Calculations on cubic YPdAs [F-43m] with r2SCAN yield a density of 7.013 g cm⁻³, an average nearest-neighbor distance of 2.749 angstrom, a unit-cell parameter a of 6.349 angstrom and a mean distance between the arsenic site and the 4 closest atoms of 2.749 angstrom.
With r2SCAN, we obtain for tetragonal Co2AlGe [P4/mmm] a density of 7.824 g cm⁻³, an average nearest-neighbor distance of 2.466 angstrom, a unit-cell parameter a of 4.005 angstrom, a c-axis lattice parameter of 2.878 angstrom and a mean distance between the germanium site and the 8 closest atoms of 2.466 angstrom.
Calculations on trigonal La2H2ClI3 [P3m1] with HSE06+D3 yield a density of 5.048 g cm⁻³, an average nearest-neighbor distance of 2.784 angstrom, a unit-cell parameter a of 4.167 angstrom, a c-axis lattice parameter of 15.23 angstrom and a mean distance between the lanthanum site and the 3 closest atoms of 2.406 angstrom.
Calculations on CuSc2O [R3m] with r2SCAN yield a density of 4.832 g cm⁻³, an average nearest-neighbor distance of 2.367 angstrom, a unit-cell parameter a of 3.169 angstrom, a c-axis lattice parameter of 20.09 angstrom and a mean distance between the copper site and the 12 closest atoms of 2.944 angstrom.
Calculations on tetragonal Ag2AlBS4 [I-4] with r2SCAN yield a density of 4.250 g cm⁻³, an average nearest-neighbor distance of 2.137 angstrom, a unit-cell parameter a of 5.589 angstrom, a c-axis lattice parameter of 9.549 angstrom and a mean distance between the aluminum site and the 4 closest atoms of 2.265 angstrom.
Calculations on orthorhombic Cd4SSeTe2 [Amm2] with r2SCAN yield a density of 5.466 g cm⁻³, an average nearest-neighbor distance of 2.662 angstrom, a unit-cell parameter a of 4.454 angstrom, a unit cell dimension b of 8.908 angstrom, a c-axis lattice parameter of 12.49 angstrom and a Cd–neighbour distance averaged over the 4 closest atoms of 2.723 angstrom.
With PBEsol, we obtain for orthorhombic SO2 (sulfur(IV) oxide) [Ama2] a density of 2.411 g cm⁻³, an average nearest-neighbor distance of 1.524 angstrom, a unit-cell parameter a of 4.815 angstrom, a unit cell dimension b of 7.821 angstrom, a c-axis lattice parameter of 4.685 angstrom and a mean distance between the sulfur site and the 3 closest atoms of 1.600 angstrom. When SO2 (phase not stated) is measured, the density is 1.928 g/cm³ (82 K).
With r2SCAN, we obtain for tetragonal Y4Sc [I4/m] a density of 4.232 g cm⁻³, an average nearest-neighbor distance of 3.501 angstrom, a unit-cell parameter a of 7.907 angstrom, a c-axis lattice parameter of 5.028 angstrom and a mean distance between the yttrium site and the 12 closest atoms of 3.545 angstrom.
With r2SCAN+rVV10, we obtain for monoclinic MoZr2Se3Te3 [Cm] (remark: not the ground state) a density of 6.070 g cm⁻³, an average nearest-neighbor distance of 2.691 angstrom, a unit-cell parameter a of 14.55 angstrom, a unit cell dimension b of 3.830 angstrom, a c-axis lattice parameter of 9.358 angstrom and a conventional-cell β of 109.6 °.
Calculations on orthorhombic Ti2Ru5Ir [Amm2] with r2SCAN yield a density of 11.71 g cm⁻³, an average nearest-neighbor distance of 2.632 angstrom, a unit-cell parameter a of 4.302 angstrom, a unit cell dimension b of 5.460 angstrom, a c-axis lattice parameter of 9.576 angstrom and a mean distance between the titanium site and the 12 closest atoms of 2.707 angstrom.
With r2SCAN, we obtain for monoclinic Zr2NiPb [P2_1/m] a density of 8.995 g cm⁻³, an average nearest-neighbor distance of 2.680 angstrom, a unit-cell parameter a of 5.784 angstrom, a unit cell dimension b of 3.789 angstrom, a c-axis lattice parameter of 7.935 angstrom and a conventional-cell β of 107.8 °.
Calculations on orthorhombic Ca2ZnAs2 [Cmc2_1] with r2SCAN yield a density of 4.136 g cm⁻³, an average nearest-neighbor distance of 2.698 angstrom, a unit-cell parameter a of 4.189 angstrom, a unit cell dimension b of 15.89 angstrom, a c-axis lattice parameter of 7.128 angstrom and a Zn–neighbour distance averaged over the 4 closest atoms of 2.582 angstrom.
Calculations on Ta2Mo [Fmmm] with r2SCAN yield a density of 14.77 g cm⁻³, an average nearest-neighbor distance of 2.715 angstrom, a unit-cell parameter a of 3.228 angstrom, a unit cell dimension b of 4.734 angstrom, a c-axis lattice parameter of 13.47 angstrom and a mean distance between the tantalum site and the 14 closest atoms of 3.016 angstrom.
Calculations on rhombohedral CsKRbBiF6 [R3] with r2SCAN yield a density of 4.481 g cm⁻³, an average nearest-neighbor distance of 2.430 angstrom, a unit-cell parameter a of 6.744 angstrom, a c-axis lattice parameter of 16.38 angstrom, a Rb–neighbour distance averaged over the 6 closest atoms of 2.901 angstrom and a K–neighbour distance averaged over the 6 closest atoms of 2.598 angstrom.
With r2SCAN, we obtain for orthorhombic LaAlTa2O8 [Imm2] a density of 6.897 g cm⁻³, an average nearest-neighbor distance of 1.910 angstrom, a unit-cell parameter a of 6.376 angstrom, a unit cell dimension b of 7.012 angstrom, a c-axis lattice parameter of 7.063 angstrom and a mean distance between the lanthanum site and the 6 closest atoms of 2.405 angstrom.
Calculations on tetragonal EuCo2Ge2 [I4/mmm] with PBEsol yield a density of 8.657 g cm⁻³, an average nearest-neighbor distance of 2.469 angstrom, a unit-cell parameter a of 3.936 angstrom, a c-axis lattice parameter of 10.28 angstrom and a mean distance between the europium site and the 22 closest atoms of 3.362 angstrom. Experimentally, it has a = 4.04, c = 10.47 Å (ThCr2Si2-type tetragonal, 300 K, powder x-ray diffraction).